DFT results

Experimentally, Nb2O5 (C2/c) has a volume of 11.91 Å³/atom (diffraction). We ran r2SCAN+rVV10 on N-niobium pentoxide and found that its volume is 14.0 Å3/atom.

We ran SevenNet-0 (machine-learned potential) on tetragonal Cd2GePbP4 [I-4] and found that its volume is 25.9 Å3/atom.

We ran OFR2 on tetragonal Cd4SSe2Te [P4/mmm] (at 1.5 GPa) and found that its volume is 22.6 Å3/atom.

In the lab, SnO2 (P42/mnm) shows a volume of 11.91 Å³/atom (diffraction). When α-PbO2-type SnO2 [Pbcn] is calculated with r2SCAN, the volume is 11.9 Å3/atom.